DFT results

LiMg₂AlV₄O₈ (I4/mmm) by r²SCAN+U => largest atomic magnetic moment 2.16 Bohr magnetons, magnetization 0.00 T, energy of the lowest non-ferromagnetic order relative to the ferromagnetic state -229 meV per magnetic atom
CoNi₂B₃ (Cmcm) by r²SCAN => largest atomic magnetic moment 0.40 Bohr magnetons, magnetization 0.00 T, Fermi-level spin polarization magnitude 0.00 %, energy of the lowest non-ferromagnetic order relative to the ferromagnetic state -4 meV per magnetic atom
rock-salt MnN by r²SCAN => largest atomic magnetic moment 3.32 Bohr magnetons, energy of the lowest non-ferromagnetic order relative to the ferromagnetic state -123 meV per magnetic atom; vs observed: MnN (theta-MnN, tetragonally distorted NaCl type, I4/mmm): ordered moment 3.3 μB (for Mn, 300 K, neutron powder diffraction)
Co₃PtN (Cmcm) by r²SCAN => largest atomic magnetic moment 1.81 Bohr magnetons, magnetization 0.00 T, Fermi-level spin polarization magnitude 0.00 %, energy of the lowest non-ferromagnetic order relative to the ferromagnetic state -42 meV per magnetic atom
Ti₂WO (P4/nmm) by r²SCAN => largest atomic magnetic moment 0.71 Bohr magnetons, magnetization 0.00 T, Fermi-level spin polarization magnitude 0.00 %, energy of the lowest non-ferromagnetic order relative to the ferromagnetic state -39 meV per magnetic atom
Cu₂TaNiTe₄ (Fmm2) by r²SCAN+rVV10 => largest atomic magnetic moment 0.79 Bohr magnetons, magnetization 0.06 T, Fermi-level spin polarization magnitude 93 %, energy of the lowest non-ferromagnetic order relative to the ferromagnetic state 7 meV per magnetic atom
Cu₆MnHfSb₆F₄₂ (R3̄) by r²SCANh (remark: the magnetic order is undecided) => largest atomic magnetic moment 4.28 Bohr magnetons, magnetization 0.07 T
CaYSc2SiAs (P4/nmm) by r²SCAN (remark: the magnetic order is undecided) => largest atomic magnetic moment 0.36 Bohr magnetons, magnetization 0.13 T, Fermi-level spin polarization magnitude 31 %, energy of the lowest non-ferromagnetic order relative to the ferromagnetic state 0.0 meV per magnetic atom